According to r²SCAN, SrGdCuSe₂S [Cmcm] has a mean atomic volume of 23.6 Å³/atom.
At the r²SCAN level, Na3ZrF8 [Cmcm] shows a mean atomic volume of 15.4 Å³/atom.
According to r²SCAN, ZnAl5S8 [F-43m] has a mean atomic volume of 18.0 Å³/atom.
According to r²SCAN, CsKRuO4 [P21/m] has a mean atomic volume of 20.1 Å³/atom.
Experiment gives Ca2Pt3Al9 (Cmcm) a volume of 16.90 Å³/atom (293 K, diffraction). According to r²SCAN, the Ca-Pt-Al compound Ca₂Pt₃Al₉ [Cmcm] has a mean atomic volume of 16.9 Å³/atom.
According to r²SCAN, the zirconium nitride Zr₃N [Cmme] has a mean atomic volume of 18.1 Å³/atom.
According to r²SCAN, Y3CoRu2 [P4/mmm] has a mean atomic volume of 19.5 Å³/atom.
According to r²SCAN, the yttrium ruthenium rhodium carbide YRuRh₂C [P4/mmm] has a mean atomic volume of 14.2 Å³/atom.
At the r2SCAN+U+rVV10 level, the potassium thallium manganese bromide K₄TlMn₃Br₁₂ [Im3̄m] shows a mean atomic volume of 31.6 Å³/atom.
At the r2SCAN+rVV10 level, CaAu2GeSe4 [I222] shows a mean atomic volume of 25.8 Å³/atom.
According to r²SCAN, the Cr-Co-Ir compound Cr₃CoIr₄ [I4/mmm] has a mean atomic volume of 13.3 Å³/atom.
In experiments on C10H8N2S2 (C2221), the volume is 11.14 Å³/atom (120 K, diffraction). According to r2SCAN+rVV10, C₁₀H₈N₂S₂ [C222₁] has a mean atomic volume of 10.7 Å³/atom.
According to r2SCAN+U, CuZnSi₂O₆ [C2/c] has a mean atomic volume of 11.1 Å³/atom.
At the r2SCAN+rVV10 level, the yttrium bismuth selenide Y₄Bi₃Se [Cmmm] shows a mean atomic volume of 29.3 Å³/atom.
At the r2SCAN+rVV10 level, Y₂PoSe₂ [Immm] shows a mean atomic volume of 32.6 Å³/atom.
According to r²SCAN, the silver neptunium titanium sulfide AgNpTiS₄ [Imma] has a mean atomic volume of 22.4 Å³/atom.
When GaI2 (R3c) is measured, the volume is 39.97 Å³/atom (diffraction). At the r2SCAN+rVV10 level, the gallium iodide GaI₂ [C2/m] shows a mean atomic volume of 40.7 Å³/atom.
Experimentally, Fe3(P2O7)2 (Pnma) has a volume of 13.26 Å³/atom (293 K, diffraction). According to r2SCAN+U, Fe₃(P₂O₇)₂ [P2₁/c] has a mean atomic volume of 11.7 Å³/atom.
At the r²SCAN level, the Ta-Fe-Ru compound Ta₆FeRu₅ [Immm] shows a mean atomic volume of 15.5 Å³/atom.
According to r²SCAN, the Sc-Cu-Ga compound Sc₂Cu₄Ga₃ [Cmce] has a mean atomic volume of 15.2 Å³/atom.
At the r²SCAN level, the francium neptunium fluoride Fr₃NpF₆ [C2/m] shows a mean atomic volume of 26.6 Å³/atom.
At the r²SCAN level, the Y-Mg-Ir-Al compound Y₁₆Mg₃Ir₄Al [R3m] shows a mean atomic volume of 27.0 Å³/atom.
At the r²SCAN level, LaYNiCu [F-43m] shows a mean atomic volume of 21.6 Å³/atom.
At the r²SCAN level, Y4AuSe3 [Cmmm] shows a mean atomic volume of 24.7 Å³/atom.
When LiTl (Pm-3m) is measured, the volume is 20.07 Å³/atom (diffraction). According to r²SCAN, LiTl [Pm-3m] has a mean atomic volume of 20.5 Å³/atom.
At the r²SCAN level, the barium copper hydride BaCuH₃ [Cmc2₁] shows a mean atomic volume of 14.2 Å³/atom.
According to r²SCAN, the Ba-Au-Al compound Ba₂Au₇Al₁₂ [P6̄] has a mean atomic volume of 19.2 Å³/atom.
According to r²SCAN, Ca₂NAt [P6₃/mmc] has a mean atomic volume of 23.8 Å³/atom.
At the r²SCAN level, the Ca-Co-Sn compound CaCoSn₃ [I4mm] shows a mean atomic volume of 23.4 Å³/atom.
At the r2SCAN+U+rVV10 level, the cesium vanadium chloride Cs₃VCl₇ [P4/mbm] shows a mean atomic volume of 31.2 Å³/atom.
At the r²SCAN level, the Mn-Cu-In compound MnCu₄In [F4̄3m] shows a mean atomic volume of 13.8 Å³/atom.
At the r²SCAN level, Zr2TiNi2Pd2As4 [Pm] shows a mean atomic volume of 16.6 Å³/atom.